First-principles data

crystal  space group  case  theory  result  measured
KTe2Tl  I4/mcm, No. 140  -  r²SCAN+rVV10  energy of formation -0.66 eV/atom  -
AgGaTe4Zn2  I-4, No. 82  -  r²SCAN+rVV10  density-of-states mass of the electrons 0.10 mₑ; electron mass in the lightest direction 0.11 mₑ; electron mass in the heaviest direction 0.12 mₑ; electrons' distance to the next band at their edge 1.41 eV; density-of-states mass of the holes 1.08 mₑ; hole mass in the lightest direction 0.45 mₑ  -
LaFeRuGe2  I-4m2  -  r2SCAN meta-GGA  volume 18.4 Å³/atom  -
AsCoTi  Pnma, No. 62  -  r2SCAN meta-GGA  density 7.57 g/cm³; energy above competing phases 95 meV/atom; cohesive energy 4.86 eV/atom; states at Fermi level 0.19 per eV per atom  -
Li2P2Ti  P-3m1, No. 164  -  r2SCAN meta-GGA  net moment 0.00 μB/atom  -
BaAg2SiS4  I-42m  -  DD-r²SCANH with spin-orbit coupling  calculated band gap 2.50 eV  band gap = 2.2 eV (powder, diffuse reflectance)
F7PbRb3  Cm, No. 8  -  HSE06 hybrid DFT  calculated least direct gap 5.15 eV; calculated band gap with spin-orbit coupling 5.04 eV  -
I3RuY3  P21/m, No. 11  -  r²SCAN+rVV10  density 5.63 g/cm³; energy above competing phases -9 meV/atom; cohesive energy 4.58 eV/atom; states at Fermi level 0.28 per eV per atom  -
KLiTe  P4/nmm, No. 129  carriers: holes  a thermal average over PBEsol's bands (fitted to HSE06's, with spin-orbit coupling)  holes' conductivity mass on HSE06's bands 0.891 mₑ  -
β-In2Se3  -  -  r²SCAN+rVV10 with independent particles and r²SCAN+rVV10's gap, at long wavelengths  long-wave birefringence by independent particles 0.257; long-wave refractive index by independent particles 3.33  -
BaGe2Pt2  P4/nmm, No. 129  -  r2SCAN meta-GGA  width of the hyperbolic range of photon energy 0.00 eV; chroma C* 11; lightness L* 79; redness a* 0.00; yellowness b* 11; least plasma energy over polarisations 2.76 eV  -
Cu3KS2  P-3m1, No. 164  element: K  r²SCAN, harmonic  lowest optical phonon at Γ (negative if imaginary) by r2SCAN 70 cm⁻¹; highest phonon at Γ without the LO shift by r2SCAN 432 cm⁻¹; lowest phonon among the waves that double the cell (negative if imaginary) by r2SCAN 37 cm⁻¹; most imaginary phonon (negative, or 0 if there is none) by r2SCAN 0 cm⁻¹; top of the phonon spectrum by r2SCAN 440 cm⁻¹; mean phonon frequency by r2SCAN 173 cm⁻¹  -